1. PdCu (R-3m): TM calculated band gap 0.00 eV [experiment: PdCu (Pm-3m): band gap = 0 eV (metallic, no gap)]
2. BaLu2O3 (P-3m1): hybrid DFT (HSE06) calculated band gap 0.00 eV